TiSi2O6 [C2/c] by r2SCAN meta-GGA => ρ 2.64 g cm⁻³, E_coh 6.52 eV/atom
Ba2AgSi3 (barium silver silicide) [Fddd], (011) surface by r2SCAN meta-GGA => surface energy γ 0.63 J/m^2
BaZrN2 [P4/nmm] by r2SCAN meta-GGA => E_form -1.53 eV/atom
Fe2O3 (iron oxide) [Cmc2_1], (110) surface by r2SCAN meta-GGA => ionization energy 6.64 eV [observed: Fe2O3 (hematite (alpha, corundum type), R-3c): ionisation energy = 6.6 eV (film, photoelectron spectroscopy)]
rhombohedral AlLaO3 [R-3c], ion: H, by: interstitial, directions: 3 by a learned potential (on structures that it relaxed and DFT didn't) => MLIP hydrogen interstitial migration energy for three-dimensional diffusion 0.31 eV
La6WO12 (lanthanum tungsten oxide) [R-3] by HSE06 hybrid DFT => mean atomic volume 15.9 Å³ per atom
TlIn3(BO3)4 [R-3c] by r2SCAN+rVV10 => computed band gap Eg 2.74 eV
(010)-oriented intermetallic CuInPb2 surface [Cmcm] by r2SCAN meta-GGA => surface energy γ 0.34 J/m^2
Zn2LiBS4 [Pmc2_1] by r2SCAN meta-GGA => ρ 3.32 g cm⁻³, energy relative to the most stable decomposition products 11 meV atom⁻¹, E_coh 3.76 eV/atom
BaCaTe2 [P63/mmc] by r2SCAN+rVV10 => E_form -1.97 eV/atom
alpha-SnS [Pnma], Cl on S's site by a hydrogen-like model (on r2SCAN+rVV10's band mass) (remark: a hydrogen-like estimate) => deepest defect transition level measured from the nearer of the VBM and CBM (HSE06) 0.00 eV, HSE06 chlorine donor ionization energy 0.00 eV
kesterite Cu2CdGeS4 [I-4] by HSE06 hybrid DFT => computed smallest valence-to-conduction band separation at the same k-point 1.67 eV [observed: Cu2CdGeS4 (wurtz-stannite, Pmn21): band gap = 2.0 eV (300 K, average or recommended value)]